First-principles data

According to HSE06+D3, As₂S₂Se [P2₁/c] has an atomic volume of 25.4 Å³/atom.
At the PET-MAD-S 1.6 (machine-learned potential) level, BaPt₂GeBi [P2₁/m] shows an atomic volume of 23.5 Å³/atom.
According to DFT-r2SCAN, Y₃Pd₂Ga [P4/mmm] has an atomic volume of 21.9 Å³/atom.
At the SevenNet-0 (machine-learned potential) level, CoPdNi₂ [P6̄m2] shows an atomic volume of 12.2 Å³/atom.
According to DFT-PBEsol, IrCu3 [P4/nmm] has an atomic volume of 12.2 Å³/atom.
Experimentally, VRu (Pm-3m) has a volume of 13.37 Å³/atom (diffraction). According to r²SCAN+SOC, B2 VRu [Pm3̄m] has an atomic volume of 13.3 Å³/atom.
According to DFT-r2SCAN, Ca₂LaTaO₆ [C2/m] has an atomic volume of 14.3 Å³/atom.
At the PET-MAD-S 1.6 (machine-learned potential) level, SrCa₂P₂ [P3̄m1] shows an atomic volume of 28.6 Å³/atom.
At the r²SCAN+rVV10 level, La₆RhCo₂ [P3̄1m] shows an atomic volume of 31.5 Å³/atom.
At the DFT-r2SCAN level, CoAu₈ [I4/mmm] (remark: not the ground state) shows an atomic volume of 17.0 Å³/atom.
At the MACE-MPA-0 (machine-learned potential) level, Al₂Se₂Te [Immm] shows an atomic volume of 24.1 Å³/atom.
At the PET-OMat-S (machine-learned potential) level, Y₄RhNi [C2/c] shows an atomic volume of 24.9 Å³/atom.